- F₁₈Mn₇O [P-1, #2]: r²SCAN+U+rVV10 bulk elastic modulus 18 GPa
- Al₂As₄CdSn [I-4, #82]: r²SCAN+rVV10 bulk elastic modulus 68 GPa
- V2SF4 [P4/nmm]: r²SCAN+U bulk elastic modulus 26 GPa
- chromium(III) tantalate [I4₁md, #109]: r²SCAN+U bulk elastic modulus 233 GPa [experiment: CrTaO4 (alloy, P42/mnm): bulk modulus = 181 GPa]
- CoFe₆Rh₂ [I4/mmm, #139]: r²SCAN bulk elastic modulus 198 GPa
- Mn3O2Se [C2/c]: r²SCAN bulk elastic modulus 64 GPa
- cryolite-type sodium hexafluoronickelate(III): r²SCAN bulk elastic modulus 54 GPa
- HfTe₈V₆ [P-3m1, #164]: r²SCAN+rVV10 bulk elastic modulus 65 GPa
- LiNbO3-type magnesium metagermanate: r²SCAN bulk elastic modulus 206 GPa [experiment: bulk modulus = 213 GPa (powder, X-ray diffraction in a diamond-anvil cell to 10 GPa)]
- Sc2MnCo3 [P63/mmc]: r²SCAN+rVV10 bulk elastic modulus 125 GPa
- C₂Mn₃N [P-6m2, #187]: r²SCAN bulk elastic modulus 183 GPa
- LiAl2H7 [C2/c]: r²SCAN bulk elastic modulus 40 GPa